DFT results

Compound	Symmetry	experiment	Theory	Result
erniggliite (Tl2As2SnS6)	-	a = 6.706 Å (single crystal, 293 K, single-crystal X-ray diffraction), density 5.24 g/cm³ (erniggliite, X-ray density)	PBE	unit cell dimension a 6.765 Å; length of lattice vector c 7.499 Å; mass per unit volume 4.859 g cm⁻³; mean nearest-neighbor separation 2.480 Å
Ga4CdZnO8	F-43m, cubic	-	PBEsol	unit cell dimension a 8.503 Å; mass per unit volume 6.317 g cm⁻³; mean nearest-neighbor separation 2.005 Å; minimum first-shell coordination distance d_min of Zn 2.016 Å; maximum distance from Zn to its first-shell neighbors 2.016 Å